Calculations on η-Al2NiTi3N with DFT-PBEsol yield a square-wire resistivity ρ (w = 8 nm, T = 300 K) of 128.5 μΩ·cm.
With r²SCAN with the gap of HSE06, with independent particles, we obtain for magnesium vanadium oxide (MgV2O5) (space group Cmcm, no. 63) an extinction coefficient k of the film at 248 nm of 0.15 and a refractive index n of the film at 248 nm of 2.11.
Calculations on silver magnesium oxide (Ag2MgO4) (space group I41/amd, no. 141) with r²SCAN+U yield a magnetization M of 0.00 Bohr magnetons per atom.
With hybrid DFT (HSE06), we obtain for PKU-5 (Al4B6O15) a calculated band-gap energy of 7.83 eV.
Experiment gives BaBi2O6 (P-31m) an optical gap of 2.6 eV (diffuse reflectance). Calculations on barium bismuth oxide (BaBi2O6) (space group P-31m, no. 162) with hybrid DFT (HSE06) yield a calculated minimum direct band gap of 2.86 eV.
Calculations on dysprosium tin sulfide (Dy2SnS5) (space group Pbam, no. 55) with r²SCANh yield a mean atomic volume of 20.7 Å^3/atom.
Calculations on cadmium zinc selenide (CdZn4Se5) (space group I-4m2, no. 119) with r²SCAN+rVV10 yield a rigidity modulus of 25 GPa and an E of 67 GPa.
As measured, PbSe (Fm-3m) has a smallest direct gap of 0.29 eV (rocksalt, 300 K, direct). With QSGW, we obtain for B1 PbSe a smallest direct gap from quasiparticle self-consistent GW of 0.99 eV.
With DFT (r2SCAN), we obtain for the (100) surface of gadolinium iron phosphide (Gd2Fe12P7) (space group Pm, no. 6) a surface energy of 1.52 J m-2.
Calculations on Ti2MoCu intermetallic (space group P4/mmm, no. 123) with DFT (r2SCAN) yield a B0 of 152 GPa.
Calculations on the (210) surface of Ca2Sn intermetallic (space group Pnma, no. 62) with DFT (r2SCAN) yield a surface energy of 0.73 J m-2.
With r²SCAN+rVV10, we obtain for Li2Tl2GeTe4 (space group Fmm2) a mean atomic volume of 29.0 Å^3/atom.
In experiments on CaV2O9P2 (Pnma), the volume is 11.91 Å³/atom (diffraction). Calculations on CaV2O9P2 (space group Pnma, no. 62) with r²SCAN+U yield a mean atomic volume of 12.0 Å^3/atom.
With DFT (r2SCAN), we obtain for palladium bismuth sulfide (Pd3Bi2S2) (space group I213, no. 199) a principal plasma energy ratio ħω_p,mid/ħω_p,max of 1, a flat-surface absorptance averaged over the solar spectrum of 44 %, a T_vis (daylight, 200 nm thick film) of 0.00 %, a plasmonic quality factor −ε1/ε2 at 555 nm of 0.00, a reflectivity R(λ = 555 nm) of 50 % and a polarization contrast in reflectance at 555 nm of 0 points.
In experiments on InGa2N3 (alloy, P63mc), the electronic permittivity is 5.48 (film, NIR-UV spectroscopic ellipsometry). With DFT (r2SCAN), we obtain for indium gallium nitride (InGa2N3) (space group Cmc21, no. 36) an electronic contribution to the dielectric constant from r2SCAN of 6.13.
Calculations on YF3 (space group Pm-3m) with TASK yield a calculated TASK band gap indirectness (E_dir − Eg) of 0.37 eV.
With DFT (r2SCAN), we obtain for La2PtCu3 intermetallic (space group Fmmm, no. 69) a ΔEf of -0.51 eV per atom.
With Eliashberg theory (on r²SCAN's linear response, with PBEsol's spin-orbit correction), we obtain for zirconium tantalum carbide (Zr3Ta2C5) (space group R-3m, no. 166) a ξ0 (clean limit, r2SCAN + any SOC correction) of 160 nm, a product λ⟨ω²⟩ of EPC constant and mean square phonon frequency in r2SCAN, with any SOC correction of 1209 meV² and a logarithmic average phonon frequency ω_log in r2SCAN, including any spin-orbit correction of 30.4 meV.
With Boltzmann equation in r²SCAN, we obtain for Sr5Ge2N6 (space group C2/c, no. 15) an off-diagonal share of the lattice thermal conductivity at 300 K from r2SCAN Boltzmann transport of 38.00 %, a lattice thermal conductivity anisotropy ratio κ_max/κ_min at 300 K (BTE, r2SCAN) of 1.19, a r2SCAN phonon thermal conductivity κph in the direction of poorest heat conduction at 300 K of 1.06 W/(m·K), a r2SCAN BTE mode-averaged phonon linewidth normalized by frequency at 300 K of 3.90 % and a directionally averaged lattice thermal conductivity κL at 300 K from the r2SCAN phonon BTE of 1.14 W/(m·K).
Calculations on silver zinc indium selenide (AgZnInSe3) (space group Cm, no. 8) with G0W0@r²SCAN, with spin-orbit coupling where it matters, at 300 K yield a conduction-band density of states mass from G₀W₀ of 0.10 m_e.
With DFT (r2SCAN), we obtain for FeZn3 (space group Pm-3m) a rigidity modulus of 58 GPa and an E of 149 GPa.
Calculations on KBaGdMo3O12 (space group Cc) with r²SCAN+U yield a B0 of 57 GPa.
With DFT (r2SCAN), we obtain for the (10-10) surface of scandium magnesium nitride (Sc2MgN) (space group P63/mmc, no. 194) a surface energy of 1.20 J m-2.
With DFT (r2SCAN), we obtain for zirconium sulfide (Zr2S) (space group Pnnm, no. 58) an imaginary part of the interband dielectric function averaged over 800–2500 nm of 39.4, an average C_abs/V of a small sphere in water (λ = 700–1350 nm) of 4.7 μm² per μm³ and an average C_abs/V of a small sphere in water (λ = 400–700 nm) of 14.4 μm² per μm³.